| Formula | Space group | Case | Functional | Remark | Result | lab value |
|---|---|---|---|---|---|---|
| La₃Au₂As₄ | C2/m, no. 12 | (110) surface, 7.9 Å film | HSE | - | density of electronic states g(E) within roughly 0.2 eV on either side of the Fermi level 0.293 states/eV per atom | - |
| BaPd2Sb2 | P4/nmm | (100) surface, 9.4 Å film | optB86b-vdW | doubtful: it includes the strain energy of another functional's geometry | specific surface energy 0.84 J/m² | - |
| TaNbGe | Pnma | (001) surface, 8.4 Å film | r²SCAN | - | density of electronic states g(E) within roughly 0.2 eV on either side of the Fermi level 0.533 states/eV per atom | - |
| hexagonal Ga₂S₃ | - | Mn_Ga center (site 1 of 2), 1 in 12 | HSE | - | computed largest gap near EF 1.518 eV; computed E_LUMO − E_HOMO 1.424 eV; net spin magnetization integrated over the cell 4 μ_B; maximum atom-resolved spin moment 4.406 μ_B | undoped Ga2S3 (Cc): band gap 3.2 eV |
| U2PN2 | I4/mmm | - | rVV10 | - | density of electronic states g(E) within roughly 0.4 eV on either side of the Fermi level 1.427 states/eV per atom; spin polarization ratio near the Fermi energy 87.71 %; maximum atom-resolved spin moment 1.228 μ_B | U2PN2 (P-3m1): ordered moment 1.7 μB (for U, 4 K, neutron diffraction) |
| Ba₂AuTe₂F₂ | P-4m2, no. 115 | neutral V_F center (site 2 of 2), 28-atom cell, from the pure elements | r²SCAN | - | formation enthalpy 4.93 eV | - |
| Mg₅La₆Ag | Cmmm, no. 65 | neutral V_La center (14-fold site), 36-atom cell, from the pure elements | GGA-PBEsol | - | formation enthalpy 1.80 eV | - |
| Ta₃W₂Mo | P4/mmm, no. 123 | - | EAM (force field) | - | average volume per atom 16.8 Å^3/atom | - |
| KNaTaNbO₆ | Pmmm, no. 47 | - | r²SCAN | - | conduction-band effective mass 0.42 m₀ | - |
| Mg2AuAg | Fm-3m | (110) surface, 11.5 Å film | TM | - | electron work function 4.11 eV | - |
| ordered SrSe₀.₇₅Te₀.₂₅ | I4/mmm, no. 139 | - | HSE | - | average volume per atom 32.6 Å^3/atom | - |
| Zr₂FePtSbAs | Cc, no. 9 | - | r²SCAN | - | average volume per atom 19.2 Å^3/atom | - |
| ordered SnS₁.₅Te₀.₅ | Pmc2₁, no. 26 | - | MACE-MPA-0 (machine-learned potential) | doubtful: it includes the strain energy of another functional's geometry | formation energy from the elements -0.29 eV atom⁻¹ | - |
| YIn₃Ir₄O₁₄ | R-3m, no. 166 | - | r²SCAN | - | net magnetization 0.09 μ_B/atom | - |
| ZrBrCl | - | Se_Cl center in a sheet, 8.33% Se | HISS | doubtful | electron affinity 3.90 eV | - |
| RuCuO₄ | - | (010) film, about 9 Å thick ({100} on the underlying tetragonal axes), with Se for the outermost O | DFT-LDA | - | electron work function 5.81 eV | - |
| BaSr₃Bi₂S | I4mm, no. 107 | - | SOGGA | doubtful: the cell and its end members may not have kept one structure | ΔH_mix relative to Sr₄Bi₂S (I4/mmm) and Ba₄Bi₂S (I4/mmm) -37.48 meV per atom | - |
| Hf₂NbCr₂C₅ | R3m, no. 160 | neutral Hf_Nb center, 40-atom cell, from the pure elements | r²SCAN | - | formation enthalpy -0.78 eV | - |
| Sc₂SnO₂ | I4/mmm, no. 139 | (100) surface, 5.3 Å film | HSE | - | density of electronic states g(E) within roughly 0.2 eV on either side of the Fermi level 0.350 states/eV per atom | - |
| D019 Fe₃Ga | P6₃/mmc, no. 194 | (10-10) surface, 4.4 Å film | GGA-PBEsol | - | density of electronic states g(E) within roughly 0.2 eV on either side of the Fermi level 0.908 states/eV per atom; spin polarization ratio near the Fermi energy -19.55 %; maximum atom-resolved spin moment 2.381 μ_B | - |
| MoW₆Al | C2/m, no. 12 | - | GGA-PBEsol | - | average volume per atom 15.5 Å^3/atom | - |
| La3Y2Sn3 | P63/mcm | Bi substituting for Sn, 1 in 12 | GGA-PBEsol | - | density of electronic states g(E) within roughly 0.4 eV on either side of the Fermi level 1.025 states/eV per atom | - |
| Hf₂FeCo₆ | C2/m, no. 12 | - | GGA-PBEsol | - | density of electronic states g(E) within roughly 0.4 eV on either side of the Fermi level 1.327 states/eV per atom; spin polarization ratio near the Fermi energy -45.80 %; maximum atom-resolved spin moment 1.888 μ_B | - |
| V12Al3Ge | Pmmm | neutral V vacancy (site 3 of 5), 32-atom cell, from the pure elements | HSE | doubtful: it includes the strain energy of another functional's geometry | formation enthalpy 2.74 eV | - |
| PbSnSe₂ | P4/nmm, no. 129 | (100) surface, 6.5 Å film | GGA-PBEsol | - | nearest-neighbor distance averaged over all atoms 2.710 Å; film thickness (nucleus to nucleus) 4.166 Å; closest atom–atom distance 2.556 Å | - |
| Sc₃Ga₂Al₃N₈ | P3m1, no. 156 | Fe_Ga center (site 2 of 2), 1 in 6 | HSE | - | computed largest gap near EF 3.153 eV; computed E_LUMO − E_HOMO 3.153 eV; net spin magnetization integrated over the cell 5 μ_B; maximum atom-resolved spin moment 3.936 μ_B | - |
| BaPt4Si4 | I4/m | (001) surface, 4.6 Å film | optB88-vdW | - | electron work function 5.02 eV | - |
| Hf₂TaW₃Sn₂ | Cm, no. 8 | - | PET-OMat-S (machine-learned potential) | - | average volume per atom 19.3 Å^3/atom | - |
| CaLa₉Y₂ | P4/mmm, no. 123 | neutral Caᵢ center, 24-atom cell | r²SCAN+SOC | - | density of electronic states g(E) within roughly 0.4 eV on either side of the Fermi level 1.199 states/eV per atom | - |
| FeNiB | Ima2, no. 46 | - | PET-OMat-S (machine-learned potential) | - | Hill-averaged shear modulus GH 95.09 GPa; E_Hill 251.8 GPa; highest Γ-point phonon frequency of the simulation cell 503.1 cm⁻¹; Hill-averaged Poisson ratio 0.324; polycrystalline P-wave velocity 6.855 km/s; polycrystalline shear wave velocity 3.495 km/s | - |
| Mn2Rh3Sb | P-3m1 | (10-10) surface, 11.3 Å film | HSEsol | - | electron work function 4.28 eV | - |
| V₈Mo₃ | C2/m, no. 12 | (100) surface, 10.7 Å film | GGA-PBEsol | - | computed band gap 0.00 eV | - |